Computed values

alpha-LiH2N [I-4], neutral H interstitial, 64-atom cell by r²SCAN -> calculated max. energy gap near EF 3.532 eV, calculated energy gap between occupied and unoccupied states 0.000 eV
willemite-II Si3N4, C_N center, sublattice concentration 1/16 by PBEsol -> calculated max. energy gap near EF 2.377 eV, calculated energy gap between occupied and unoccupied states 0.739 eV; vs observed: undoped Si3N4 (amorphous): band gap 5.0 eV (approximate value)
monoclinic NaLaW2O8 [C2], V_W^{×} center (site 1 of 2), cell size N_atoms = 24 by HSE06@PBE (remark: doubtful) -> calculated max. energy gap near EF 2.207 eV; vs observed: undoped NaLaW2O8 (I41/a): optical gap 4.07 eV (powder, UV absorption spectroscopy)
rhombohedral PbSnSeTe [R3m], V_Sn^{×} center, cell size N_atoms = 28 by rev-vdW-DF2 -> calculated max. energy gap near EF 0.478 eV, calculated energy gap between occupied and unoccupied states 0.000 eV
rhombohedral GaAl5N6 [R3], Si_Al center (site 3 of 3), sublattice concentration 1/20 by PBEsol -> calculated max. energy gap near EF 3.410 eV, calculated energy gap between occupied and unoccupied states 0.000 eV
rhombohedral B2Al3P4As [R3m] by HSE03 -> calculated max. energy gap near EF 0.984 eV, calculated energy gap between occupied and unoccupied states 0.984 eV
CdZnS2 [P3m1], neutral O interstitial, 36-atom cell by optB88-vdW -> calculated max. energy gap near EF 1.612 eV, calculated energy gap between occupied and unoccupied states 1.612 eV
trigonal MgCdSSe [P3m1], S_Se^{×} center, cell size N_atoms = 36 by HSE06 -> calculated max. energy gap near EF 2.509 eV, calculated energy gap between occupied and unoccupied states 2.509 eV
rhombohedral Cd6SSe5 [R3], In_Cd center (site 1 of 4), sublattice concentration 1/12 by r²SCAN (remark: doubtful) -> calculated max. energy gap near EF 0.914 eV, calculated energy gap between occupied and unoccupied states 0.000 eV
MgZnO2 [P3m1], Ga substituting for Zn (site 3 of 3), 11.1% Ga by LDA -> calculated max. energy gap near EF 1.226 eV, calculated energy gap between occupied and unoccupied states 0.000 eV; vs observed: Mg0.5Zn0.5O (alloy): band gap 4.5 eV (film, metastable solid solution)
diamond cubic Si, As_Si center, sublattice concentration 1/32 by PBE -> calculated max. energy gap near EF 0.535 eV, calculated energy gap between occupied and unoccupied states 0.000 eV; vs observed: undoped Si (adamantine, Fd-3m): band gap 1.12 eV (300 K)
orthorhombic GeSi3O8 [Cmmm], V_O^{×} center (site 2 of 3), cell size N_atoms = 24 by HSE06@PBE -> calculated max. energy gap near EF 4.234 eV, calculated energy gap between occupied and unoccupied states 4.234 eV
Ga3Al2As5 [Cm] by LDA -> calculated max. energy gap near EF 0.376 eV, calculated energy gap between occupied and unoccupied states 0.376 eV; vs observed: Al0.40Ga0.60As (alloy, F-43m): band gap 1.92 eV (film, 296 K, band-edge photoluminescence peak energy, composition by AES)
Cs2Rb2Cl3Br [Pmm2], neutral Cl-on-Br antisite, under +0.8% of biaxial strain in the (100) plane ({110} on the underlying tetragonal axes), 32-atom cell by HSE06 -> calculated max. energy gap near EF 5.810 eV, calculated energy gap between occupied and unoccupied states 5.810 eV
tetragonal Ba2SnO4 [I4/mmm] by HSE06@PBE -> calculated max. energy gap near EF 3.990 eV, calculated energy gap between occupied and unoccupied states 3.990 eV
trigonal TiSiC2 [P3m1] by LDA -> calculated max. energy gap near EF 0.761 eV, calculated energy gap between occupied and unoccupied states 0.761 eV
monoclinic HfZrTi2O8 [Cm] by r²SCAN -> calculated max. energy gap near EF 3.179 eV, calculated energy gap between occupied and unoccupied states 3.179 eV
MgCd2S2Se [Cm], neutral Mg vacancy, under -2.4% of biaxial strain in the (11-20) plane (on the ordered crystal's own axes), 24-atom cell by PBE+D3 (remark: doubtful: the moment doesn't fit the electron count, so bands are partly filled on this k-mesh) -> calculated max. energy gap near EF 1.450 eV, calculated energy gap between occupied and unoccupied states 0.000 eV
trigonal Mo4S3Se5 [P3m1] by PBE -> calculated max. energy gap near EF 0.441 eV, calculated energy gap between occupied and unoccupied states 0.441 eV
trigonal InGa3Te2Se2 [P3m1], Hg_Ga center (next to 1 Ga and 3 Se), sublattice concentration 1/12 by PBE+D3(BJ) (remark: doubtful: the moment doesn't fit the electron count, so bands are partly filled on this k-mesh) -> calculated max. energy gap near EF 0.203 eV, calculated energy gap between occupied and unoccupied states 0.000 eV
trigonal Al6SbAs5 [P31m], Al_As^{×} center (site 1 of 2), cell size N_atoms = 36 by PBEsol (remark: doubtful: the moment doesn't fit the electron count, so bands are partly filled on this k-mesh) -> calculated max. energy gap near EF 0.807 eV, calculated energy gap between occupied and unoccupied states 0.000 eV
layered LiCoO2 [R-3m], under +2% of biaxial strain in the (0001) plane by PBE0 -> calculated max. energy gap near EF 4.839 eV, calculated energy gap between occupied and unoccupied states 4.839 eV
rhombohedral SnZnSe2 [R3m], Al_Zn center, Al doping level: 25% by r²SCAN+rVV10 -> calculated max. energy gap near EF 0.740 eV, calculated energy gap between occupied and unoccupied states 0.000 eV
hexagonal RbLiO [P63/mmc], Ni_Li center, sublattice concentration 1/8 by PBEsol -> calculated max. energy gap near EF 0.622 eV, calculated energy gap between occupied and unoccupied states 0.000 eV
InGaSSe, 2D sheet by HSEsol -> calculated max. energy gap near EF 2.641 eV, calculated energy gap between occupied and unoccupied states 2.641 eV
inverse spinel MgGa2O4 [Imma], V_O^{×} center (next to 3 Ga and 1 Mg), cell size N_atoms = 28 by HSE06@PBE -> calculated max. energy gap near EF 2.301 eV, calculated energy gap between occupied and unoccupied states 2.301 eV
monoclinic As2S3 [C2/m], C_As center (6-fold site), sublattice concentration 1/12 by r²SCAN+D3(BJ)-ATM -> calculated max. energy gap near EF 0.769 eV, calculated energy gap between occupied and unoccupied states 0.000 eV; vs observed: undoped As2S3 (amorphous, glass): band gap 2.4 eV (approximate value)
wurtzite ZnTe [P63mc], neutral Zn vacancy, 36-atom cell by PBE -> calculated max. energy gap near EF 1.172 eV, calculated energy gap between occupied and unoccupied states 0.000 eV; vs observed: ZnTe (P63mc): band gap 2.3 eV (nanostructure, micro-photoluminescence of single nanowires at room temperature)
hexagonal InAlS3 [P63/mmc], Sn_In center, Sn doping level: 12.5% by HSE06 (remark: doubtful) -> calculated max. energy gap near EF 0.892 eV, net spin magnetization integrated over the cell 0.500 μB, highest spin moment of any atom 0.135 μB
trigonal CdZn3O4 [P3m1], V_O^{×} center (site 2 of 4), cell size N_atoms = 32 by HSE06@PBE -> calculated max. energy gap near EF 0.983 eV, calculated energy gap between occupied and unoccupied states 0.983 eV; vs observed: CdZn3O4 (alloy, P63mc): band gap 2.46 eV (film, near-band-edge luminescence)
TiSnS4 [P-3m1], neutral S vacancy (next to 3 Sn), 24-atom cell by PBEsol -> calculated max. energy gap near EF 0.235 eV, calculated energy gap between occupied and unoccupied states 0.235 eV
cubic Ba2ZrSnO6 [Fm-3m] by HSE06 -> calculated max. energy gap near EF 5.481 eV, calculated energy gap between occupied and unoccupied states 5.481 eV; vs observed: BaZr0.5Sn0.5O3 (alloy, Pm-3m): band gap 4.2 eV (UV-vis diffuse reflectance at room temperature)